Ag5VS4Br2 (space group #38); r²SCAN; density: 5.37 g/cm³; energy above competing phases: -2 meV/atom; cohesive energy: 3.26 eV/atom
(H2S)(Br2) (space group #44); r2SCAN+rVV10; volume: 21 Å³ per atom
ilmenite silver metaantimonate (space group #148); optB86b-vdW; volume: 14 Å³ per atom [measured: AgSbO3 (Fd-3m): volume 13.44 Å³/atom (298 K, diffraction)]
Mn2O3 (space group Ia-3); r2SCAN+U; density: 4.95 g/cm³; energy above competing phases: 8 meV/atom; states at Fermi level: 0.35 per eV per atom [measured: density 5.032 g/cm³ (bixbyite, Tl2O3 type, 298 K, X-ray density)]
RbSbSiO5 (space group #71); r²SCAN; net magnetic moment: 0.0 μB per atom
Li4GeO4 (lithium orthogermanate) (space group #63), metal: Li; r²SCAN; reduction limit against Li: 1.11 V; capacity for Li of the first step of reduction: 652 mAh/g; oxidation limit against Li: 3.27 V; capacity for Li of the first step of oxidation: 326 mAh/g
Li4BeP2 (space group #115); LAK; net magnetic moment: 0.0 μB per atom
TlFeOF2 (space group Imma); r2SCAN+U; density: 7.69 g/cm³; energy above competing phases: 92 meV/atom
SrBi2O4 (space group #123); r2SCAN+rVV10; net magnetic moment: 0.0 μB per atom
LiFeMoO4Cl (space group #11); r2SCAN+U; net magnetic moment: 0.0 μB per atom
Cr2AlB2 (space group Cmmm); r²SCAN; density: 5.40 g/cm³; energy above competing phases: -27 meV/atom; cohesive energy: 4.98 eV/atom; states at Fermi level: 0.56 per eV per atom
CsTaN2Br6 (space group #119); r2SCAN+rVV10; shear modulus: 4 GPa; Young's modulus: 11 GPa
Eu2Nb2O7 (space group #227); r²SCAN; formation energy: -3.2 eV per atom
KHgTl (space group #194); r²SCAN; net magnetic moment: 0.0 μB per atom
TlBS3 (space group #14); r²SCAN; calculated band gap: 1.9 eV
KAgC2O5 (space group #1); r2SCANh; net magnetic moment: 0.0 μB per atom
RbAgNi2F6 (space group #155); r2SCAN+U; calculated band gap: 3.4 eV
YbNiSb (space group F-43m); r²SCAN; density: 9.32 g/cm³; states at Fermi level: 2.38 per eV per atom
TlAl2AsO6 (space group #147); r2SCAN+rVV10; density: 5.85 g/cm³; cohesive energy: 5.27 eV/atom
LaCrTeO6 (space group #163); r2SCAN+rVV10; net magnetic moment: 0.0 μB per atom
Ba2FeVO5 (space group Cmmm); r2SCAN+U; net magnetic moment: 0.0 μB per atom
AgS2 (space group #205); PBE; density: 4.69 g/cm³; energy above competing phases: 23 meV/atom; cohesive energy: 2.89 eV/atom; states at Fermi level: 0.47 per eV per atom
Li2MgSiSe4 (space group #82); r2SCAN+rVV10; formation energy: -1.1 eV per atom
Y3SbO4 (space group P4/mmm); PBE; density: 5.01 g/cm³; cohesive energy: 6.32 eV/atom; states at Fermi level: 0.31 per eV per atom